Calculated properties

Calculations on W2MoS6 (Cm) with r2SCAN+D3(BJ) yield a mean W–neighbor distance (6 nearest neighbors) of 2.402 Å.

With DFT-r2SCAN, we obtain for HfS2 (Pnma) a lowest zone-center optical phonon frequency (negative if imaginary) of 43.98 cm^-1.

Calculations on WMo₄ (R3̄m, #166) with DFT-PBEsol yield a lowest zone-center optical phonon frequency (negative if imaginary) of 176.9 cm^-1.

With DFT-r2SCAN, we obtain for HgZn7S6Te2 (P3m1) (+3% biaxial strain in the (0001) plane, other dimensions held) a mean nearest-neighbor separation of 2.414 Å, a smallest first-neighbour distance of tellurium of 2.594 Å and a d_max from Te to its first coordination shell of 2.674 Å.

Calculations on arsenopyrite-type FeAsTe (-1% uniaxial strain parallel to [010]) with PET-OMat-S (machine-learned potential) (remark: without LO-TO splitting) yield a highest Γ-point phonon frequency of 318 cm^-1.

With rev-vdW-DF2, we obtain for Ca₂SCl₂ (P3̄m1, #164) a compression modulus of 27 GPa.

With GLLB-SC, we obtain for CdMg3SeTe3 (P3m1) a calculated minimum direct energy gap of 2.682 eV.

Calculations on Nb4ZnAlN2 (P-6m2) with r2SCAN+D3(BJ)-ATM+SOC yield a density of electronic states g(E) within roughly 0.2 eV on either side of the Fermi level of 0.611 states/eV per atom.

Calculations on Mg3Zn2Te5 (I-4m2) (+0.75% uniaxial strain along [001]) with DFT (LDA) yield an E_strained − E_unstrained of 0.176 meV/atom and a uniaxial tensile stress (negative in compression) of 0.248 GPa.

With DFT-PBEsol, we obtain for In₂Al₂As₃Sb (R3m, #160) ([11̄00] axis strained by +3%, remaining dimensions unchanged) an E_strained − E_unstrained of 6.723 meV/atom and a uniaxial tensile stress (negative in compression) of 2.692 GPa.

With DFT-r2SCAN, we obtain for Os₃As₂ (P3̄m1, #164) (strained +3% in shear between [0001] and [112̄0]) a lowest zone-center optical phonon frequency (negative if imaginary) of 76.80 cm^-1.

Calculations on CaBeZn₂S₄ (P3m1, #156) with DFT-HSE06 yield a calculated bandgap of 3.40 eV.

Calculations on W3Mo2C5 (P-6m2) with r2SCAN+SOC yield a density of electronic states g(E) within roughly 0.2 eV on either side of the Fermi level of 0.164 states/eV per atom.

With DFT-PBEsol, we obtain for Nb₄TiN₅ (Amm2, #38) a formation energy from the elements of -1.38 eV per atom.

With DFT-PBEsol, we obtain for inverse Heusler Mn₂FeAl (remark: doubtful) a formation energy from the elements of -0.16 eV per atom.

With DFT-r2SCAN, we obtain for Ga₃NSb₂ (I4̄m2, #119) (using the In₃NSb₂ cell parameters) a lowest zone-center optical phonon frequency (negative if imaginary) of -194.3 cm^-1.

With DFT-PBEsol, we obtain for InB₃N₄ (Cm, #8) a lowest zone-center optical phonon frequency (negative if imaginary) of 156.5 cm^-1.

Calculations on WMoRuNi (Pmmm, #47) with PET-OMat-S (machine-learned potential) yield a formation energy from the elements of 0.00 eV per atom.

Calculations on Sr₂RuAlO₆ (Fm3̄m, #225) with r2SCAN+SOC (remark: not the ground state) yield a largest single-site spin moment (m_max) of 1.957 μ_B and a highest atom-resolved orbital moment mL in absolute value of 0.026 μ_B.

Calculations on Ge₂S₃Se (Cm, #8) with optB88-vdW yield a directionally averaged hole effective mass (harmonic mean) of 1.590 mₑ.

With DFT-r2SCAN, we obtain for MgZnO2 (C2/m) (-1% uniaxial strain along [010]) an E_strained − E_unstrained of 0.865 meV/atom and a uniaxial tensile stress (negative in compression) of -2.812 GPa.

Calculations on YScF₆ (Fm3̄m, #225) with mBEEF (remark: doubtful) yield an effective mass of electrons of 2.48 mₑ.

Calculations on Ti₂Nb₂Ru (I4/mmm, #139) with mBEEF yield a formation energy from the elements of -0.32 eV per atom.

Calculations on HgPb₃Se₃Te (R3m, #160) (pressure: 2 GPa) with GFN1-xTB (tight binding) (remark: without LO-TO splitting) yield a highest Γ-point phonon frequency of 159 cm^-1.

Calculations on RbSnP (R3m, #160) with mBJ yield a directionally averaged hole effective mass (harmonic mean) of 0.587 mₑ.

Calculations on D019 MoCo₃ (P6₃/mmc, #194) with PBEsol+DMFT yield a largest lasting magnetic moment of any d shell in the paramagnetic regime of 0.256 μ_B, a max. d-shell μ_inst of 1.771 μ_B and a quasiparticle mass renormalisation of 1.567.

Experimentally, K2S (Fm-3m) has a volume of 33.65 Å³/atom (diffraction). With DFT-r2SCAN, we obtain for potassium sulfide (P4₂/mnm, #136) a volume per atom of 40.9 A^3/atom.

Calculations on Ag₂ZnSiTe₄ (I4̄2m, #121) with r2SCAN+rVV10 yield a volume per atom of 29.4 A^3/atom.

With r2SCAN+SOC, we obtain for HfTiZr₆Pd₄ (I4mm, #107) a density of electronic states g(E) within roughly 0.4 eV on either side of the Fermi level of 0.693 states/eV per atom and an alloy formation enthalpy from the P4mm parent compounds HfZr₃Pd₂ and TiZr₃Pd₂ of 3.647 meV/atom.

In the lab, unstrained Mg3N2 (anti-bixbyite, Ia-3) shows a band gap of 2.8 eV. With DFT-HSE06, we obtain for magnesium nitride (P6₃/mmc, #194) (-1.5% (0001) biaxial strain) a calculated bandgap of 2.59 eV.

Calculations on Ca2ZnNi2 (Immm) (+0.8% biaxial strain in the (100) plane) with OFR2 yield a density of electronic states g(E) within roughly 0.2 eV on either side of the Fermi level of 0.516 states/eV per atom, an E_strained − E_unstrained of 0.476 meV/atom and a half-trace of the in-plane stress tensor (compression negative) of 0.690 GPa.

Calculations on Cs₄Li₄PoTe₃ (I4mm, #107) with DFT-r2SCAN yield a volume per atom of 36.2 A^3/atom.